According to PBE+U, LuNi2O4 (C2/m) has a lattice constant a of 6.144 Å, a unit-cell parameter b of 3.392 Å, a cell parameter along the c axis of 8.323 Å and a lattice angle β of the conventional cell of 104.7 °. According to LDA, Bi2PS3 (P-3m1) (at 1 GPa) has a lattice constant a of 4.182 Å, a cell parameter along the c axis of 8.285 Å, a calculated density of 7.214 g/cc, an avg. NN distance r_NN of 2.748 Å and an average nearest-neighbor distance at the 6-coordinate P site of 2.674 Å. At the PBE level, ScGe2NbO6 (Amm2) (-2% biaxial strain in the (001) plane) shows a lattice constant a of 7.767 Å, a unit-cell parameter b of 5.765 Å, a cell parameter along the c axis of 6.165 Å, a calculated density of 4.561 g/cc, an avg. NN distance r_NN of 1.927 Å and a shortest bond length from Nb to its first coordination sphere of 1.823 Å. According to PBEsol, simple cubic Sb (at 2 GPa) has a lattice constant a of 3.032 Å, a calculated density of 7.254 g/cc, an avg. NN distance r_NN of 3.032 Å, a shortest bond length from Sb to its first coordination sphere of 3.032 Å, a longest Sb bond length in the first coordination shell of 3.032 Å and a volume strain ε_V of -3.047 %. In the lab, Sb (Pm-3m) at ambient pressure shows a = 3.16 Å (diffraction). In the lab, Sb (R-3m) at ambient pressure shows a density of 6691 kg/m³ (293 K).